Computed values

BEEF-vdW run on hexagonal ZrWS4 (P-6m2) finished: DOS within ~0.2 eV of EF = 0.314 states/eV per atom
vdW-DF2 run on Mo2RhAl (P4/mmm) finished: DOS within ~0.2 eV of EF = 0.697 states/eV per atom, ⟨vF⟩ = 3.200 10⁵ m/s
vdW-DF-C09 run on MoWOF8 (Cm) finished: V/N = 14.8 Å³ per atom
PBEsol run on rhombohedral HgBe3S3Se (R3m), +1% uniaxial strain along [11-20] finished: calculated band gap = 1.30 eV
GW (G₀W₀@r²SCAN) run on orthorhombic SnSiO4 (Cmmm), -4.5% biaxial strain in the (001) plane finished: calculated band gap = 5.57 eV
PET-OMat-S (machine-learned potential) run on Hg4Cd3Se2Te5 (R3m) finished: V/N = 34.9 Å³ per atom
TM run on Ni2GeO6 (C2/m) (remark: doubtful: it includes the strain energy of another functional's geometry) finished: heat of formation = -1.08 eV atom⁻¹
HSE06 run on cubic Ba2LuPO6 (Fm-3m) finished: lattice parameter a = 7.945 angstrom, density ρ = 7.636 g/cc, average nearest-neighbor distance = 2.009 angstrom
PBEsol+SOC run on CdIr2Sn2 (P-3m1), +2% biaxial strain in the (0001) plane finished: DOS within ~0.2 eV of EF = 0.524 states/eV per atom
PET-OMat-S (machine-learned potential) run on rhombohedral GaB4P5 (R3m) finished: heat of formation = -0.26 eV atom⁻¹
AM05 run on tetragonal YTi2Ga4 (I4/mmm) finished: V/N = 17.1 Å³ per atom; vs measured: volume = 17.65 Å³/atom (diffraction)
r²SCAN+rVV10 run on rhombohedral Ni2Ag3 (R-3m) finished: heat of formation = 0.28 eV atom⁻¹
vdW-DF-C09 run on hexagonal LuHBr2 (P6_3/mmc) (remark: without LO-TO splitting) finished: highest Γ-point phonon frequency = 1213 cm^-1
LDA run on monoclinic In3Ga2P4Sb (Cm), +2.25% shear strain between [100] and [010] finished: strain energy = 1.120 meV per atom, shear stress component = 0.656 GPa
PBEsol run on eta-AuSn4 (Ccce), -3% uniaxial strain along [100] finished: DOS within ~0.2 eV of EF = 0.423 states/eV per atom, σ_uniaxial (tensile > 0) = -2.287 GPa
r²SCAN+rVV10 run on monoclinic PbCd3Te4 (Cm) finished: electron effective mass = 0.23 m_e
r²SCAN run on monoclinic PbSi3C3Sn (Pm), on the lattice of GeSi3C3Sn finished: DOS within ~0.2 eV of EF = 0.172 states/eV per atom
r²SCAN run on trigonal Na2ThP2 (P-3m1), +1.5% uniaxial strain along [0001] finished: calculated band gap = 1.71 eV
PBEsol run on CaIn2TiO6 (R3), at 3 GPa finished: wavenumber of the lowest-lying optical phonon at the Brillouin zone centre (negative if imaginary) = 127.1 cm^-1, direction-averaged optical dielectric constant = 5.032, long-wavelength refractive index n∞ averaged over polarisation directions = 2.243, birefringence (ne − no) = -0.092
HSE06 run on rhombohedral KBrF6 (R-3), on the lattice of KClF6 finished: calculated minimum vertical band gap = 5.149 eV
HSEsol run on tetragonal ReAg8 (I4/mmm) finished: DOS within ~0.2 eV of EF = 0.344 states/eV per atom, spin polarization near the Fermi level = -47.56 %, largest on-site spin moment = 2.921 Bohr magnetons
HSE06 run on orthorhombic Cd3HgTe4 (Pmm2) (remark: without LO-TO splitting) finished: highest Γ-point phonon frequency = 150 cm^-1
PBEsol run on L12 Pt3Sn, +2% biaxial strain in the (001) plane (remark: without LO-TO splitting) finished: highest Γ-point phonon frequency = 175 cm^-1
HSE06 run on LaIrPt (P-6m2) finished: DOS within ~0.2 eV of EF = 0.318 states/eV per atom, ⟨vF⟩ = 2.710 10⁵ m/s